In the lab, SrSb2O6 (P-31m) shows a band gap of 5.0 eV (powder, optical).
Q: What does DD-r²SCANH with spin-orbit coupling give for rosiaite-type strontium metaantimonate?
A: The calculated band gap is 6.62 eV.

Q: What does HSE06 give for tetragonal Al2B2F2O6Sn in I41/amd, No. 141?
A: The calculated band gap is 5.33 eV.

Task: estimate the DD-r²SCANH with spin-orbit coupling result for orthorhombic HgMg2S3 in Cmc21, No. 36.
Answer: calculated band gap 3.66 eV

Task: estimate the HSE06 result for orthorhombic CdSnN2 (cadmium tin nitride) in Pmc21, No. 26.
Answer: calculated band gap 0.50 eV

Task: estimate the HSE06+D3 result for orthorhombic Cd4Se3Te in Pmm2, No. 25.
Answer: calculated band gap 1.35 eV

Q: What does HSE06 give for α-gallium germanium telluride?
A: The calculated band gap is 0.91 eV.

Experimentally, GaHgInS4 (phase not stated) has a band gap of 2.3 eV (hexagonal).
Task: estimate the HSE06 result for tetragonal GaHgInS4 in I-4, No. 82.
Answer: calculated band gap 2.38 eV

Measurements on PtAs2 (Pa-3) find a band gap of 0.8 eV (polycrystal, thermal gap, approximate, sintered sample, from 700-1000 K data, resistivity vs temperature).
Q: What does HSE06 with spin-orbit coupling give for pyrite-type platinum diarsenide?
A: The calculated band gap is 0.64 eV.